Simulation summary

compound  space group  system  lab value  functional  remark  result
CaLa2ThN4  I4/mmm, No. 139  -  -  DFT-r2SCAN  -  harmonic average of the effective mass of holes over crystal directions 0.609 m_e
Sc2Ga2GeO8  C2/m, No. 12  neutral Sc(i) defect, 26-atom host supercell  -  B3PW91  -  theoretical largest Eg near the Fermi energy 1.699 eV; theoretical HOMO-LUMO gap 1.444 eV; M_tot per cell 1 μB; largest on-site spin moment 0.278 μB
Mn4FePtNi4  -  (110)-oriented film, ≈9-Å-thick layer with the outermost Mn substituted by Co, indices in the ordered crystal's lattice basis  -  DFT-r2SCAN  -  E_vac − EF 4.31 eV
BaRhTeO6  P312, No. 149  -  -  WC  -  electronic DOS in a window of about ±0.2 eV centered on the Fermi energy 0.559 states/eV per atom; DOS spin polarization near EF -80.88 %; largest on-site spin moment 0.547 μB
CoAu3Cu2Sn6  C2/m, No. 12  (1 0 0) facet, slab thickness = 19.4 Å  -  HISS  -  E_vac − EF 4.79 eV
Ga5Al2P7  Cm  neutral Ga-on-P antisite (site 4 of 7), 42-atom cell, from the pure elements  -  r2SCAN+D4  -  formation energy E_f 3.29 eV
Y2RhAl4Ge2  I4/mmm, No. 139  (1 0 0) facet, slab thickness = 8.3 Å  -  WC  -  electronic DOS in a window of about ±0.2 eV centered on the Fermi energy 0.518 states/eV per atom
Ba2InO3F  P4/nmm  -  band gap = 4.28 eV (powder, diffuse reflectance)  DFT-HSE06  -  theoretical band gap 3.61 eV
TlCdInBr6  P312, No. 149  (11-20) facet, slab thickness = 7.0 Å  -  DFT-r2SCAN  -  CBM depth below vacuum 4.12 eV
Cs5AuAs2  R-3m, No. 166  (11-20) facet, slab thickness = 12.3 Å  -  DFT-r2SCAN  -  theoretical direct band gap 0.456 eV
Ni9Al2Ge  P4/mmm  neutral Ge vacancy, 48-atom cell  -  DFT-r2SCAN  -  electronic DOS in a window of about ±0.4 eV centered on the Fermi energy 0.649 states/eV per atom; DOS spin polarization near EF -48.62 %; M_tot per cell 11.29 μB; largest on-site spin moment 0.432 μB
Hf2Zr2NbN5  C2, No. 5  -  -  DFT-r2SCAN  -  unit-cell parameter a 5.545 Å; unit cell dimension b 16.03 Å; c lattice constant 3.197 Å
Pd6CuAl2  Fmmm, No. 69  (1 0 0) facet, slab thickness = 6.0 Å  -  DFT-r2SCAN  -  surface formation energy 1.66 J/m²
HgZnS2  -  (100) film, about 10 Å thick (on the ordered crystal's own axes), with Te for the outermost S  -  HISS+SOC  -  theoretical direct band gap 2.508 eV
LaIrGa3  I4mm, No. 107  (1 0 0) facet, slab thickness = 8.6 Å  -  BLYP  -  E_vac − EF 3.30 eV
Mo2Rh3Co3  P-6m2, No. 187  -  -  PBEsol+DMFT  -  largest local d moment surviving at long times in the paramagnet 0.419 μB; maximum short-time (τ = 0) d-shell moment 1.798 μB
Sr2Sb2Te  I4/mmm  (101) surface, 12.5 Å film  -  DFT-HSE06  -  ionization potential (IP) 2.79 eV
InGaSe3  C2/m, No. 12  -  -  PET-OMat-S+D3(BJ) (machine-learned potential)  -  ΔEf -0.47 eV per atom
Ag7Al3  P-1, No. 2  (1 0 0) facet, slab thickness = 7.8 Å  -  optB88-vdW  -  E_vac − EF 4.29 eV
La3Ni3Ge2  -  (001) film, about 8 Å thick (on the ordered crystal's own axes), with Sc for the outermost La  -  DFT-PBEsol  -  electronic DOS in a window of about ±0.2 eV centered on the Fermi energy 1.303 states/eV per atom
YNi2Zn  Pmma, No. 51  (0 0 1) facet, slab thickness = 19.6 Å  -  r2SCAN+rVV10  -  surface formation energy 1.18 J/m²
CoPdZn6  P4/mmm, No. 123  Pt(Pd) defect, 1 in every 4 substituted  -  DFT-PBEsol  doubtful: it relaxed to a cell whose proportions differ from the given one's by over 8%  electronic DOS in a window of about ±0.4 eV centered on the Fermi energy 0.504 states/eV per atom; DOS spin polarization near EF -1.68 %; M_tot per cell 0.198 μB; largest on-site spin moment 0.414 μB
Zr5Zn  P4/mmm, No. 123  -  -  optB88-vdW  -  electronic DOS in a window of about ±0.2 eV centered on the Fermi energy 1.321 states/eV per atom
RbK2Cu3As2  R-3m, No. 166  Sn(As) defect, 1 in every 8 substituted  -  optB88-vdW  doubtful: it includes the strain energy of another functional's geometry  ΔE_sub 1.80 eV
BaSc2Pt2  I4/mmm, No. 139  Mg(Sc) defect, 1 in every 10 substituted  -  DFT-PBEsol  -  electronic DOS in a window of about ±0.4 eV centered on the Fermi energy 0.766 states/eV per atom
Hf3Zr2S9Se  P3m1, No. 156  neutral V(S) defect (site 8 of 9), 45-atom host supercell  -  r2SCAN+D3(BJ)  doubtful  M_tot per cell 0.129 μB; largest on-site spin moment 0.015 μB
CdHg6Te7  R3m  -  -  DFT-PBEsol  -  unit-cell parameter a 4.606 Å; c lattice constant 78.77 Å
La2Pd4GaAs3  C222, No. 21  Au(Pd) defect (site 3 of 3), 1 in every 12 substituted  -  DFT-PBEsol  -  electronic DOS in a window of about ±0.4 eV centered on the Fermi energy 0.453 states/eV per atom
Cs3AgO  P63/mmc, No. 194  -  -  vdW-DF-cx  -  CBM effective mass 0.51 m_e
BaRh2In5  Immm  (010) surface, 19.5 Å film  -  v2-sregTM  -  E_vac − EF 3.68 eV
CaAg2GeS4  I222, No. 23  (1 0 0) facet, slab thickness = 10.2 Å  -  DFT-r2SCAN  -  surface formation energy 0.29 J/m²
SrCaGe  P31m  Ta substituting for Sr, 1 in 9  -  DFT-HSE06  -  ΔE_sub 3.77 eV